DFT results

KNaSe6At2 in R3 by DFT-HSE06 (remark: without LO-TO splitting) -> highest-frequency Γ mode without LO–TO splitting 281 cm^-1
Ge5Si in P3m1 by GFN1-xTB (tight binding) -> average volume per atom 23.9 Å³ per atom
Nb3CuAu2Zn6 in Cmmm by DFT-PBEsol -> density of states within about 0.4 eV of the Fermi energy 0.405 states/eV per atom
Y6WO12 in R-3, +1.2% [0001] uniaxial strain by DFT-HSE06 (remark: without LO-TO splitting) -> highest-frequency Γ mode without LO–TO splitting 809 cm^-1
Cd2TaAlB8 in P6/mmm by AM05 -> average volume per atom 9.9 Å³ per atom
TiTa2B4 in Immm by PET-OMAD-S (machine-learned potential) -> average volume per atom 10.0 Å³ per atom
ScTaO4 in C2/m by SevenNet-l3i5 (machine-learned potential) (remark: without LO-TO splitting) -> highest-frequency Γ mode without LO–TO splitting 842 cm^-1
MgMoN2 in P6_3/mmc, (11-20) biaxial strain, ε = +2.4% by DFT-PBEsol -> average volume per atom 9.9 Å³ per atom [experiment: unstrained MgMoN2 (P63/mmc): volume = 9.68 Å³/atom (298 K, diffraction)]
Pb2HfTiO6 in Imm2, external pressure of 8 GPa by DFT-HSE06 -> calculated lowest direct bandgap 3.102 eV
ScAl2F9 in P-3m1 by DFT-HSE06 (remark: doubtful: it includes the strain energy of another functional's geometry) -> AlF3–ScF3 mixing energy (Pm-3m endmembers as reference) 5.133 meV per atom
L12 NbZn3 by DFT-r2SCAN (remark: without LO-TO splitting) -> highest-frequency Γ mode without LO–TO splitting 248 cm^-1
Al5Ga in Cmmm, lattice parameters set to Al5Si values by MS2 -> calculated bandgap 0.00 eV